First-principles data

DFT-PBEsol run on Mn2HgSn [Pmmm], +4.5% biaxial strain in the (100) plane finished: computed energy gap = 0.0 eV
DFT-PBE run on Ag3CuIn8 [C222] finished: average volume per atom = 23 Å³/atom
DFT-PBE run on GaAlPSb [Cm] finished: average distance from the P site to its 4 nearest neighbors = 2.447 Å
MACE-MPA-0 (machine-learned potential) run on InGa₃Sb₄ [R3m] finished: E_f = -0.1 eV per atom
DFT-PBE run on LiCo₆P₄ [P6̄m2], biaxially strained by -3% in the (112̄0) plane finished: electronic density of states near the Fermi level (within about 0.4 eV) = 0.577 states/eV per atom, average in-plane normal stress (+ tensile, − compressive) = -12.01 GPa
DFT (r2SCAN) run on In₃BN₄ [P3m1] finished: lowest optical-branch frequency at the BZ center (negative for an imaginary mode) = -317.0 cm⁻¹
DFT-PBEsol run on CoPd [P6̄m2], +1.5% uniaxial deformation along [0001], cell otherwise fixed finished: computed energy gap = 0.0 eV; vs measured: unstrained Pd0.5Co0.5 (alloy): band gap 0 eV (metallic, no gap)
PBE0 run on HfSiO4 [Cmmm], on the lattice of TiSiO4 finished: computed smallest direct gap = 4.176 eV
DFT-PBEsol run on MgCdMnO₃ [P3m1], lattice parameters set to MgCdZnO₃ values finished: ⟨d_NN⟩ = 2.009 Å, average distance from the Mn site to its 4 nearest neighbors = 2.003 Å
vdW-DF2 run on YTiO3 [P63/mmc] (remark: doubtful: it includes the strain energy of another functional's geometry) finished: E_f = -3.6 eV per atom
SevenNet-0 (machine-learned potential) run on CoPdNi₂ [I4/mmm] finished: Hill shear modulus = 54.54 GPa, Hill Young's modulus E_H = 149.8 GPa, elastic stiffness coefficient c11 = 233.4 GPa, elastic stiffness coefficient c12 = 200.6 GPa, elastic stiffness coefficient c13 = 173.0 GPa, elastic stiffness coefficient c33 = 227.5 GPa
MACE-MPA-0 (machine-learned potential) run on LiPdGa₂ [Fm3̄m] finished: lowest optical-branch frequency at the BZ center (negative for an imaginary mode) = 126.5 cm⁻¹
DFT-PBE run on CoTi [Pm3̄m] finished: average volume per atom = 13 Å³/atom
r²SCAN+rVV10 run on Fe5Co3 [Im-3m], +1.6% biaxial strain in the (001) plane finished: electronic density of states near the Fermi level (within about 0.2 eV) = 0.261 states/eV per atom, spin polarization near E_F = 0.88 %, largest atomic spin magnetic moment = 2.866 μ_B
PBE+rVV10L run on fcc cobalt finished: elastic stiffness coefficient c12 = 182.1 GPa, elastic stiffness coefficient c44 = 152.2 GPa, largest atomic spin magnetic moment = 1.634 μ_B, ν_H = 0.295, polycrystalline longitudinal elastic wave velocity v_l = 6.315 km s⁻¹, v_t (polycrystal) = 3.403 km s⁻¹; vs measured: C12 160 GPa (298 K), C44 92 GPa (298 K), Poisson's ratio 0.337 (β (fcc), 298 K); Co (P63/mmc): longitudinal speed of sound 5.827 km/s (298 K), transverse speed of sound 3.04 km/s (polycrystal); Co (cubic close-packed (fcc), nanocrystalline, Fm-3m): ordered moment 1.8 μB (film, 21.6 nm, for Co, 300 K, SQUID magnetometry)
DFT-PBE run on 2H-SiGe finished: bulk modulus = 75 GPa